Calculated properties

At the DFT-r2SCAN level, a (110)-oriented surface of zinc blende CdO (10.6 Å film) shows an ionisation energy of 5.86 eV.
At the HSE06@PBE level, a (010)-oriented surface of Al1 As2 In2 P1 (Cm, No. 8) (6.2 Å film) shows an ionisation energy of 5.57 eV.
At the DFT-PBEsol level, a sheet of In2 S5 Sb6 Se6 Te1 (remark: doubtful) shows an ionisation energy of 5.36 eV.
At the HSEsol level, a (100)-oriented surface of ferroelectric orthorhombic HfO2 (7.8 Å film) shows an ionisation energy of 8.38 eV.
According to DFT-PBE, a (11-20)-oriented surface of Ga1 In1 P1 Sb1 (R3m, No. 160) (8.6 Å film) has an ionisation energy of 4.80 eV.
According to DFT (LDA), the (010) surface of Ge2STe (Cm) (11.9 Å film) has an ionisation energy of 4.95 eV.
According to DFT-PBE, a (010)-oriented surface of double perovskite LiLa2RuO6 (8.7 Å film) (remark: not the ground state) has an ionisation energy of 4.90 eV.
According to HSE06@PBE, a (110)-oriented surface of Ge1 Te4 Zr1 (Cmc2_1, No. 36) (7.7 Å film) has an ionisation energy of 5.08 eV.
According to DFT-PBE, the (100) surface of CdHg4Te5 (I-4m2) (7.1 Å film) has an ionisation energy of 4.98 eV.
At the DFT-HSE06 level, a sheet of Al1 N1 shows an ionisation energy of 6.13 eV.
According to PW91, the (11-20) surface of Ga2NP (P3m1) (7.1 Å film) has an ionisation energy of 5.38 eV.
At the DFT-PBE level, a (11-20)-oriented surface of Al1 Ga2 P3 (P3m1, No. 156) (5.8 Å film) shows an ionisation energy of 5.53 eV.
According to PW91, the (010) surface of α-V2O5 (Pmmn) (5.8 Å film) has an ionisation energy of 6.43 eV.
According to DFT-PBEsol, the (11-20) surface of Cd2PI (P3m1) (4.3 Å film) has an ionisation energy of 5.69 eV.
At the DFT (LDA) level, a (11-20)-oriented surface of Al1 Ga1 P1 Sb1 (R3m, No. 160) (8.3 Å film) shows an ionisation energy of 5.07 eV.
According to DFT (LDA), a sheet of alpha-GeSe (3 layers) has an ionisation energy of 4.45 eV. Measurements on GeSe (orthorhombic layered, Pnma) find an ionisation energy of 5.48 eV (XPS).